First-principles data

AlCu in R-3m, (10-10) surface, 5.6 Å film | DFT (PBEsol) | electron work function: 4.26 eV
BaCo2As2 (1 0 1) surface in I4/mmm, film 7.4 angstroms in thickness | PW91 | electron work function: 3.45 eV
B20 MnSi (0 0 1) surface, film 6.7 angstroms in thickness | DFT (PBEsol) | electron work function: 4.39 eV
NbSe2 in R-3m, 2D sheet, 1L | DFT-LDA | electron work function: 5.19 eV; vs observed: NbSe2 (P63/mmc): work function 5.9 eV
TiSi (1 0 0) surface in Cmmm, film 12.7 angstroms in thickness | DFT (PBEsol) | electron work function: 3.89 eV
NiSi2 (1 1 1) surface in Fm-3m, film 12.6 angstroms in thickness | DFT (PBEsol) | electron work function: 4.65 eV; vs observed: NiSi2 (Fm-3m): work function 5.03 eV
RuIr (11-20) surface in P-6m2, film 5.4 angstroms in thickness | DFT (PBE) | electron work function: 4.78 eV
NiCu2 (1 1 1) surface in Fm-3m, film 15.9 angstroms in thickness | r2SCAN meta-GGA | electron work function: 5.02 eV
β-MoNi4 (1 1 0) surface, film 8.1 angstroms in thickness | DFT (PBE) | electron work function: 4.55 eV
TiAl in P-6m2, (11-20) surface, 10.1 Å film | DFT (PBE) | electron work function: 3.44 eV
TiW (0 1 0) surface in Cmmm, film 4.5 angstroms in thickness | DFT (PBEsol) | electron work function: 4.75 eV
TiVSi4 in F222, (110) surface, 4.1 Å film | DFT (PBE) | electron work function: 3.95 eV
Hf5CN4 (1 1 0) surface in I4/m, film 10.2 angstroms in thickness | DFT (PBE) | electron work function: 2.74 eV
CoCu2 (0 0 1) surface in I4/mmm, film 22.5 angstroms in thickness | RPBE | electron work function: 4.36 eV
Zr5Te4 in I4/m, (110) surface, 22.8 Å film | DFT (PBEsol) | electron work function: 3.65 eV
fcc Ru (1 1 0) surface, film 6.7 angstroms in thickness | optB86b-vdW | electron work function: 4.59 eV; vs observed: Ru (hexagonal close packed, P63/mmc): work function 4.71 eV
NaNbO2 in P63/mmc, (11-20) surface, 6.0 Å film | revPBE | electron work function: 1.81 eV
Nb2W3Mo2 in C2/m, (100) surface, 9.9 Å film | r2SCAN meta-GGA | electron work function: 3.84 eV
BaHg in Pm-3m, (110) surface, 14.4 Å film | DFT (PBEsol) | electron work function: 2.57 eV
La3Mg, (111) thin film, ~9 Å thick | DFT-LDA | electron work function: 3.25 eV
Fe4S2TeSe, sheet | WC | electron work function: 4.87 eV
TiS (11-20) surface in P-6m2, film 9.6 angstroms in thickness | DFT-LDA | electron work function: 3.87 eV
InSn (0 1 0) surface in C2/m, film 5.1 angstroms in thickness | DFT (PBEsol) | electron work function: 4.13 eV
TiSnSe4 in C2/m, 2D sheet, layer count 2 | PBE+D3(BJ) | electron work function: 5.72 eV
BiInAsSb (11-20) surface in R3m, film 4.1 angstroms in thickness | DFT (PBEsol) | electron work function: 4.23 eV
rock-salt PbSe (1 1 0) surface, film 6.6 angstroms in thickness | rVV10 | electron work function: 4.59 eV
AgTiGe, (10-10) film, about 12 Å thick (on the ordered crystal's own axes) | DFT (PBEsol) | electron work function: 3.92 eV
W2MoSi4Ge2 (0 0 1) surface in C2, film 13.4 angstroms in thickness | DFT (PBEsol) | electron work function: 4.45 eV
HfSeTe in P3m1, 2D sheet, layer count 3 | SCAN (remark: doubtful) | electron work function: 4.93 eV
alpha-TiCl3 in R-3, sheet, 1 layer | rev-vdW-DF2 | electron work function: 5.36 eV
TaWSe4 in Pmmn, 2D sheet, layer count 2 | DFT (PBEsol) | electron work function: 5.35 eV
MoFeAl (1 0 0) surface in I4mm, film 7.1 angstroms in thickness | DFT (PBE) (remark: doubtful) | electron work function: 3.55 eV